Simulation summary

MACE-MPA-0 (machine-learned potential) gives rhombohedral CHfSiW (space group R3m) a second-order elastic constant C44 of 48.47 GPa, a Poisson's ratio (Hill) of 0.306, a longitudinal sound speed in the polycrystalline material of 4.320 km s⁻¹, a transverse sound velocity vt of the polycrystalline aggregate of 2.284 km s⁻¹ and a Debye characteristic temperature from elastic data of 315.1 K.
In experiments on CoSi2 (Fm-3m), the C44 is 84 GPa (single crystal, 298 K, ultrasonic) and the Debye temperature is 520 K (calorimetric, low-temperature specific heat). r2SCAN gives CaF2-type CoSi2 a second-order elastic constant C44 of 101.3 GPa, a Poisson's ratio (Hill) of 0.325, a longitudinal sound speed in the polycrystalline material of 7.691 km s⁻¹, a transverse sound velocity vt of the polycrystalline aggregate of 3.917 km s⁻¹ and a Debye characteristic temperature from elastic data of 562.9 K.
PET-OMat-S (machine-learned potential) predicts that tetragonal AgCo2Ir (space group P4/mmm) has a second-order elastic constant C44 of 96.47 GPa, a Poisson's ratio (Hill) of 0.327, a longitudinal sound speed in the polycrystalline material of 4.583 km s⁻¹, a transverse sound velocity vt of the polycrystalline aggregate of 2.325 km s⁻¹ and a Debye characteristic temperature from elastic data of 324.7 K.
PET-OMAD-S (machine-learned potential) gives tetragonal ordered Ta0.5Nb0.5VO5 (space group P4) a second-order elastic constant C44 of 37.08 GPa, a Poisson's ratio (Hill) of 0.267, a longitudinal sound speed in the polycrystalline material of 5.567 km s⁻¹, a transverse sound velocity vt of the polycrystalline aggregate of 3.141 km s⁻¹ and a Debye characteristic temperature from elastic data of 439.6 K.
MACE-MPA-0 (machine-learned potential) predicts that TiTa3O8 (space group P4/mmm) has a second-order elastic constant C44 of 16.49 GPa.
In the lab, AlN (P63mc) shows a C44 of 118 GPa (hexagonal, single crystal, 298 K), a Poisson's ratio of 0.237 (isotropic average of measured elastic constants), a Knoop hardness of 11.8 GPa (ceramic), a longitudinal speed of sound of 10127 m/s (wurtzite), a transverse speed of sound of 6.4 km/s (from the single-crystal elastic constants) and a Debye temperature of 950 K (hexagonal, from elastic constants, from polycrystalline elastic constants). PET-MAD-S 1.6+D3(BJ) (machine-learned potential) predicts that AlN has a second-order elastic constant C44 of 118.8 GPa, a Poisson's ratio (Hill) of 0.236, an empirically predicted hardness HV of 19.21 GPa, a longitudinal sound speed in the polycrystalline material of 10.56 km s⁻¹, a transverse sound velocity vt of the polycrystalline aggregate of 6.205 km s⁻¹ and a Debye characteristic temperature from elastic data of 941.1 K.
Experimentally, W (Im-3m) has a C44 of 157 GPa (single crystal, 298 K), a Poisson's ratio of 0.28 (polycrystal, 295 K), a longitudinal speed of sound of 5220 m/s (298 K, annealed), a transverse speed of sound of 2.88 km/s and a Debye temperature of 384 K (from elastic constants). r2SCAN gives W a second-order elastic constant C44 of 146.7 GPa, a Poisson's ratio (Hill) of 0.292, a longitudinal sound speed in the polycrystalline material of 5.291 km s⁻¹, a transverse sound velocity vt of the polycrystalline aggregate of 2.868 km s⁻¹ and a Debye characteristic temperature from elastic data of 380.3 K.
PET-OMat-S+D3(BJ) (machine-learned potential) predicts that rhombohedral F3Ga has a second-order elastic constant C44 of 60.85 GPa, a Poisson's ratio (Hill) of 0.123, a longitudinal sound speed in the polycrystalline material of 4.751 km s⁻¹, a transverse sound velocity vt of the polycrystalline aggregate of 3.115 km s⁻¹ and a Debye characteristic temperature from elastic data of 444.7 K.
PET-MAD-S 1.6 (machine-learned potential) gives tetragonal Ag3Au2Cu3 (space group P4mm) a second-order elastic constant C44 of 49.66 GPa.
PET-OMAD-S (machine-learned potential) gives trigonal C2NbSi (space group P3m1) a second-order elastic constant C44 of 29.88 GPa.
SevenNet-l3i5 (machine-learned potential) predicts that trigonal Cd6S5Te (space group P3m1) has a second-order elastic constant C44 of 13.01 GPa, a Poisson's ratio (Hill) of 0.365, a longitudinal sound speed in the polycrystalline material of 3.788 km s⁻¹, a transverse sound velocity vt of the polycrystalline aggregate of 1.747 km s⁻¹ and a Debye characteristic temperature from elastic data of 193.8 K.
As measured, CdKSb (P4/nmm) has a longitudinal speed of sound of 2.688 km/s (tetragonal, ceramic, 300 K, ultrasonic echometer) and a transverse speed of sound of 1.565 km/s (tetragonal, ceramic, 300 K, ultrasonic echometer). PBEsol gives tetragonal CdKSb (space group P4/nmm) a second-order elastic constant C44 of 9.82 GPa, a Poisson's ratio (Hill) of 0.275, a longitudinal sound speed in the polycrystalline material of 2.952 km s⁻¹, a transverse sound velocity vt of the polycrystalline aggregate of 1.645 km s⁻¹ and a Debye characteristic temperature from elastic data of 173.3 K.
SevenNet-l3i5 (machine-learned potential) predicts that rhombohedral N3VW2 (space group R32) has a second-order elastic constant C44 of 98.37 GPa, a Poisson's ratio (Hill) of 0.336, a longitudinal sound speed in the polycrystalline material of 6.186 km s⁻¹, a transverse sound velocity vt of the polycrystalline aggregate of 3.075 km s⁻¹ and a Debye characteristic temperature from elastic data of 478.4 K.
PET-OMAD-S (machine-learned potential) predicts that tetragonal ordered MgSe0.8Te0.2 (space group I-4m2) has a second-order elastic constant C44 of 17.69 GPa, a Poisson's ratio (Hill) of 0.366, a longitudinal sound speed in the polycrystalline material of 4.203 km s⁻¹, a transverse sound velocity vt of the polycrystalline aggregate of 1.932 km s⁻¹ and a Debye characteristic temperature from elastic data of 214.8 K.
When Cu (Fm-3m) is measured, the C44 is 75.4 GPa (fcc), the Poisson's ratio is 0.35 (annealed), the longitudinal speed of sound is 4.7 km/s (polycrystal, 293 K), the transverse speed of sound is 2270 m/s (298 K, rolled) and the Debye temperature is 320 K (approximate, rounded value). revPBE predicts that Cu has a second-order elastic constant C44 of 80.72 GPa, a Poisson's ratio (Hill) of 0.344, a longitudinal sound speed in the polycrystalline material of 4.705 km s⁻¹, a transverse sound velocity vt of the polycrystalline aggregate of 2.297 km s⁻¹ and a Debye characteristic temperature from elastic data of 333.2 K.
PET-OMAD-S+D3(BJ) (machine-learned potential) gives trigonal ordered Sn0.75Si0.25SSe (space group P-3m1) a second-order elastic constant C44 of 16.55 GPa and a Poisson's ratio (Hill) of 0.267.
MACE-MPA-0 (machine-learned potential) predicts that trigonal MoNNb (space group P3m1) has a second-order elastic constant C44 of 14.91 GPa, a Poisson's ratio (Hill) of 0.440, a longitudinal sound speed in the polycrystalline material of 5.809 km s⁻¹, a transverse sound velocity vt of the polycrystalline aggregate of 1.896 km s⁻¹ and a Debye characteristic temperature from elastic data of 275.5 K.
PET-OMat-S (machine-learned potential) gives rhombohedral Cr3Mo3Pb2 (space group R32) a second-order elastic constant C44 of 51.38 GPa, a Poisson's ratio (Hill) of 0.347, a longitudinal sound speed in the polycrystalline material of 3.950 km s⁻¹, a transverse sound velocity vt of the polycrystalline aggregate of 1.910 km s⁻¹ and a Debye characteristic temperature from elastic data of 251.8 K.
r2SCAN gives Hg2SSe (space group R3m) a second-order elastic constant C44 of 11.52 GPa, a Poisson's ratio (Hill) of 0.383, a longitudinal sound speed in the polycrystalline material of 3.064 km s⁻¹, a transverse sound velocity vt of the polycrystalline aggregate of 1.335 km s⁻¹ and a Debye characteristic temperature from elastic data of 147.8 K.
PET-OMat-S (machine-learned potential) predicts that RuNi2Si6 (space group P-3m1) has a second-order elastic constant C44 of 32.57 GPa.
MACE-MPA-0+D3(BJ) (machine-learned potential) gives trigonal ordered HfS1.8Se0.2 (space group P3m1) a second-order elastic constant C44 of 7.86 GPa and a Poisson's ratio (Hill) of 0.257.
EAM (force field) predicts that L10 NiPt (space group P4/mmm) has a second-order elastic constant C44 of 87.49 GPa, a Poisson's ratio (Hill) of 0.378, a longitudinal sound speed in the polycrystalline material of 4.171 km s⁻¹, a transverse sound velocity vt of the polycrystalline aggregate of 1.849 km s⁻¹ and a Debye characteristic temperature from elastic data of 267.0 K.
Experiment gives HfN (Fm-3m) a C44 of 150 GPa (rock salt), a Poisson's ratio of 0.25 (cubic) and a Debye temperature of 291 K (NaCl type, 298 K, diffraction, X-ray Debye-Waller factors). optB88-vdW gives δ-HfN a second-order elastic constant C44 of 114.5 GPa, a Poisson's ratio (Hill) of 0.263, a longitudinal sound speed in the polycrystalline material of 5.941 km s⁻¹, a transverse sound velocity vt of the polycrystalline aggregate of 3.371 km s⁻¹ and a Debye characteristic temperature from elastic data of 492.4 K.
PBEsol gives tetragonal AgTh2 (space group I4/mcm) a second-order elastic constant C44 of 35.56 GPa, a Poisson's ratio (Hill) of 0.341, a longitudinal sound speed in the polycrystalline material of 3.207 km s⁻¹, a transverse sound velocity vt of the polycrystalline aggregate of 1.577 km s⁻¹ and a Debye characteristic temperature from elastic data of 176.2 K.